* Sn3Te [P4/mmm], (110) surface, 6.1 Å film: PET-OMat-S (machine-learned potential) surface energy σ 0.16 J m⁻²
* HfZrMoZn [P4mm], neutral Zr-on-Zn antisite defect, 32 atoms/cell: DFT (r2SCAN) electronic density of states near the Fermi level (within about 0.4 eV) 0.813 states/eV per atom
* B11 TiAu [P4/nmm], Sn-for-Ti substitution, 1 out of 16: optB88-vdW electronic density of states near the Fermi level (within about 0.4 eV) 0.630 states/eV per atom
* CoNi4Si10 [C2/m], Sb substituting for Si (site 1 of 5), 1 in 30: hybrid DFT (HSE06) energy of substitution 2.08 eV
* Ga4Al4AsSb7 [Cm]: DFT (r2SCAN) a-axis lattice constant 14.29 Å, b 4.318 Å, unit cell dimension c 14.92 Å
* TiIrP [P31m], S-for-P substitution (9-fold site), 1 out of 9: hybrid DFT (HSE06) calculated HOMO-LUMO gap 0.000 eV
* SrScSb [P4/nmm], neutral Sr self-interstitial, vs. pure elements, 24 atoms/cell: DFT (r2SCAN) formation energy E_f 3.30 eV
* ZnTe [F-43m], Hf-for-Zn substitution, doped with 12.5% hafnium: DD-r²SCANH (remark: doubtful: the moment doesn't fit the electron count, so bands are partly filled on this k-mesh) calculated largest energy gap near the Fermi level 1.282 eV, calculated HOMO-LUMO gap 0.000 eV, net spin magnetisation per cell 1.5 Bohr magnetons, maximum atom-resolved spin moment 0.858 Bohr magnetons; vs measured: undoped ZnTe (F-43m): band gap 2.39 eV (2 K)
* MgSc2Zn [Fm-3m], Ga substituting for Zn, 1 in 8: DFT (PBEsol) electronic density of states near the Fermi level (within about 0.4 eV) 0.913 states/eV per atom
* Ta4InC2As [P-6m2], neutral missing As atom, 32 atoms/cell: r²SCAN-L electronic density of states near the Fermi level (within about 0.4 eV) 0.406 states/eV per atom
* AsP, neutral P vacancy in a sheet, 32-atom cell: DFT (r2SCAN) thickness between the outermost atoms 1.378 Å, average outward movement of the atoms coordinating the defect site -0.002 Å, maximum atomic displacement in the host lattice 0.091 Å
* ordered Sc0.625Al0.375N [R-3m]: r²SCAN+D3(BJ)-ATM (remark: doubtful: it includes the strain energy of another functional's geometry) E_f -1.89 eV per atom
* Ga2Al2PSb2As [Pmm2]: GAM longitudinal wave velocity of the polycrystalline aggregate 4.864 km/s, polycrystalline transverse sound velocity 2.926 km/s, Debye temperature from elastic constants 322.9 K
* Hf4O2N3 [Cm]: DFT (r2SCAN) ρ 11.96 g/cm^3, avg. NN distance rNN 2.159 Å, a-axis lattice constant 9.965 Å, b 4.403 Å, unit cell dimension c 7.039 Å, lattice angle β of the conventional cell 134.9 deg
* TaNb10 [C2/m], (001) surface, 14.1 Å film: HSE12s electronic density of states near the Fermi level (within about 0.2 eV) 0.928 states/eV per atom
* Cs2Li3Br5 [C2/m], (010) surface, 8.7 Å film: DFT (PBEsol) surface energy σ 0.15 J m⁻²